DFT results

At the TM level, Mg3AsClI2 (Pm, monoclinic) shows a volume of 32 A^3/atom. At the DFT (PBEsol) level, AgSn5 (Cmmm, orthorhombic) shows a lattice parameter a of 4.916 Å, a unit-cell edge length b of 14.74 Å, a cell parameter along the c axis of 4.099 Å, a calculated density of 7.845 g/cm³ and an average nearest-neighbor distance of 3.108 Å. According to DFT (PBEsol), Ag3TeF (R3, rhombohedral) has a hole effective mass m_h* harmonically averaged over directions of 0.455 m0, a G_VRH of 12.03 GPa, a Young's modulus (Voigt–Reuss–Hill average) of 33.05 GPa, an elastic stiffness coefficient c11 of 86.73 GPa and an elastic stiffness coefficient c12 of 62.16 GPa. At the r²SCAN+SOC level, TiRuAl (Cmcm, orthorhombic) shows a formation energy from the elements of -0.6 eV atom⁻¹. At the PET-OMAD-S (machine-learned potential) level, Ag2HgGeS2Se2 (Fmm2) shows a volume of 24 A^3/atom. According to DFT-LDA, Ge3Se4O2 (P1) (+2.4% biaxial strain in the (010) plane, other dimensions held) has an energy relative to the unstrained structure of 7.140 meV atom⁻¹ and an average in-plane normal stress (+ tensile, − compressive) of 2.038 GPa. According to HSE06 hybrid DFT, B2AsN (P-4m2, tetragonal) has a volume of 9 A^3/atom. At the MACE-MPA-0 (machine-learned potential) level, Sn3P4 (P-43m) shows a volume of 26 A^3/atom. At the PET-OMat-S (machine-learned potential) level, CdZn4S5 (R3m, rhombohedral) (+1.8% shear strain between [0001] and [11-20]) shows an energy relative to the unstrained structure of 0.542 meV atom⁻¹ and a τ_shear of 0.455 GPa. At the DFT (PBEsol) level, NbPtAl2 (P4/mmm) shows a volume of 15 A^3/atom. At the PBEsol+DMFT level, Ni3Pb (Pm-3m, cubic) shows a highest long-lived on-site d-electron moment in the paramagnetic (PM) phase of 0.110 μ_B, a maximum instantaneous local moment of a d shell of 0.984 μ_B and a quasiparticle mass renormalization of 1.728. At the DFT (PBEsol) level, Ba2NbSnO6 (Fm-3m, cubic) shows a volume of 15 A^3/atom. At the SevenNet-l3i5+D3(BJ) (machine-learned potential) level, BaSrLa4Mg2O10 (I422, tetragonal) shows an elastic stiffness coefficient c44 of 60.00 GPa, a VRH Poisson's ratio of 0.271, a longitudinal wave speed c_L in a polycrystal of 5.526 km/s, a v_t (polycrystal) of 3.098 km/s and a Debye temperature Θ_D from the average sound velocity of 415.3 K. At the DFT (PBEsol) level, Ac4Se3STe2 (Cm, monoclinic) (+0.5% uniaxial strain along [010]) shows an energy relative to the unstrained structure of 0.112 meV atom⁻¹ and a σ_uniaxial (tensile > 0) of 0.213 GPa. According to r2SCAN meta-GGA, Li2PtO3 (C2/m, monoclinic) (+2.25% uniaxial strain along [100], other dimensions held) has a minimum optical phonon frequency ω_min at the Γ point (imaginary modes negative) of 114.5 cm^-1, a direction-averaged optical dielectric constant of 5.074 and an isotropically averaged refractive index n(λ → ∞) of 2.252. At the r2SCAN meta-GGA level, ScMo5 (Cmmm, orthorhombic) shows a density of electronic states g(E) within roughly 0.2 eV on either side of the Fermi level of 0.551 states/eV per atom, a direction-averaged Drude plasma frequency of 5.662 eV and a bulk resistivity × MFP, directional mean of 10.01 10⁻¹⁶ Ω m². According to BLYP, Pd2SiGe2 (Cm, monoclinic) (remark: doubtful: it includes the strain energy of another functional's geometry) has a formation energy from the elements of 0.0 eV atom⁻¹. At the SevenNet-l3i5 (machine-learned potential) level, BaReN3 (Cmcm, orthorhombic) shows a bulk modulus B of 73 GPa. According to HSE06 hybrid DFT, C15 TiCr2 (+0.5% uniaxial strain along [111]) has a volume of 13 A^3/atom. Experiment gives unstrained TiCr2 (P63/mmc) a volume of 14.05 Å³/atom (diffraction). According to HSEsol, Zn3InGaO6 (R3m, rhombohedral) has a theoretical smallest direct gap of 2.696 eV. According to r2SCAN meta-GGA, Ta2Co3Ru3 (Fmmm, orthorhombic) has a volume of 13 A^3/atom. At the r²SCAN+rVV10 level, BaPtNiAs2 (I-4m2, tetragonal) shows a formation energy from the elements of -0.7 eV atom⁻¹. At the MACE-MPA-0 (machine-learned potential) level, NaMgRhH6 (F-43m, cubic) (remark: without LO-TO splitting) shows a highest phonon wavenumber at q = 0 (without LO–TO splitting) of 1886 cm^-1. According to SevenNet-0 (machine-learned potential), TiNiSi4 (P4/mmm, tetragonal) (-1.6% biaxial strain in the (100) plane) has an energy relative to the unstrained structure of 3.932 meV atom⁻¹ and an average in-plane normal stress (+ tensile, − compressive) of -2.676 GPa.